First-principles data

DFT (r2SCAN) run on Rb3SbTe3 (R3m) finished: heat of formation = -0.9 eV atom⁻¹
PET-OMat-S (machine-learned potential) run on NaIrS2 (P-3m1) finished: heat of formation = -0.7 eV atom⁻¹
DFT (PBEsol) run on half-Heusler TiCoAs finished: heat of formation = -0.9 eV atom⁻¹
WC run on PbZnSe2 (I-42d) (remark: doubtful: it includes the strain energy of another functional's geometry) finished: heat of formation = -0.4 eV atom⁻¹
r²SCAN+D3(BJ) run on BaZnBiF (P4/nmm) finished: heat of formation = -1.9 eV atom⁻¹
hybrid DFT (HSE06) run on In2S (P-3m1) (remark: doubtful: it includes the strain energy of another functional's geometry) finished: heat of formation = -0.3 eV atom⁻¹
DFT (r2SCAN) run on tetragonal GeO2 finished: heat of formation = -1.8 eV atom⁻¹ [measured: formation enthalpy -580.1 kJ/mol (298.15 K)]
r²SCAN+rVV10 run on ordered GeSe0.25S0.75 (Pm) finished: heat of formation = -0.3 eV atom⁻¹
SevenNet-l3i5 (machine-learned potential) run on BaSrPdAg (Amm2) finished: heat of formation = -0.5 eV atom⁻¹
TPSS run on CoNiAg (I4mm) (remark: doubtful: it includes the strain energy of another functional's geometry) finished: heat of formation = 0.2 eV atom⁻¹
hybrid DFT (HSE06) run on RbBaAs (P6_3/mmc) finished: heat of formation = -0.9 eV atom⁻¹
hybrid DFT (HSE06) run on SrGe2Te3 (P-3m1) finished: heat of formation = -0.6 eV atom⁻¹